Calculated properties

Formula  Space group  System  Method  Remark  Result  measured
Ga5AlP2Sb4  P3m1  Cd substituting for Al, 1 in 4  r²SCAN+rVV10  doubtful: it includes the strain energy of another functional's geometry  energy of substitution 0.83 eV  -
In₃Al₂N₃P₂  Cm, #8  (010) surface plane, thickness t = 5.4 Å  r2SCAN meta-GGA  -  computed band gap 0.82 eV  -
La₄Pt₃AuGe₈  Cm, #8  -  PET-MAD-S 1.6 (machine-learned potential)  -  heat of formation -0.91 eV/atom  -
Ru6Cu2IrCo6  Cm  -  PET-OMat-S (machine-learned potential)  not the ground state  heat of formation 0.21 eV/atom  -
Ga₄AlP₃Sb₂  Cm, #8  (010) surface plane, thickness t = 4.0 Å  HSE06 hybrid DFT  -  mean nearest-neighbor separation 2.361 angstrom; distance between the top and bottom atomic planes of the slab 3.121 angstrom; minimum interatomic distance 2.288 angstrom  -
MoRuNi  -  (010) film, about 8 Å thick (on the ordered crystal's own axes), with Co for the outermost Ni  r2SCAN meta-GGA  -  magnetic moment per atom 0.33 Bohr magnetons per atom  -
CaInClBr₂  Cmcm, #63  -  HSE06 hybrid DFT  -  unit-cell edge length a 4.284 angstrom; b-axis lattice constant 14.56 angstrom; unit cell dimension c 10.35 angstrom; crystallographic density D_x 3.601 g/cm3; mean nearest-neighbor separation 2.894 angstrom; minimum interatomic distance 2.756 angstrom  -
Ca₄AgAu₃Pb₈  I4̄2m, #121  -  DFT-LDA  doubtful: it includes the strain energy of another functional's geometry  heat of formation -0.43 eV/atom  -
FeZn₂  I4/mmm, #139  (110) surface plane, thickness t = 5.5 Å  DFT (PBEsol)  -  computed band gap 0.00 eV  -
TaV₅C₄  C2/m, #12  (100) surface plane, thickness t = 18.4 Å  OFR2  -  density of states N(E) averaged over approximately E_F ± 0.2 eV 0.744 states/eV per atom  -
Y₂IrNi₃  R3̄m, #166  Au_Ir defect, substitution level 1/4  r2SCAN meta-GGA  -  unit-cell edge length a 5.072 angstrom; unit cell dimension c 12.88 angstrom; mean dopant–neighbour distance over the 6 closest atoms 2.630 angstrom; volumetric strain based on volume per atom 1.131 %  -
In₃Ga₂Al₃P₈  Pm, #6  -  PET-OMat-S+D3(BJ) (machine-learned potential)  -  heat of formation -0.36 eV/atom  -
SnAsSe₃  R3m, #160  2D sheet, 1 layer thick  N12  -  density of states N(E) averaged over approximately E_F ± 0.2 eV 0.558 states/eV per atom  -
Ca₃CoMnO₆  R3̄c, #167  -  r2SCAN meta-GGA  -  unit-cell edge length a 9.107 angstrom; unit cell dimension c 10.48 angstrom  a = 9.131, c = 10.579 Å (powder, X-ray diffraction)
ScPt  -  (110) thin film, ≈14 Å thick, Pt → Ir substitution at the outermost Pt sites  DFT (PBEsol)  -  work function Φ 3.91 eV  -
HfNbMn₂  P4/mmm, #123  (110) surface plane, thickness t = 4.3 Å  DFT-LDA  -  work function Φ 4.36 eV  -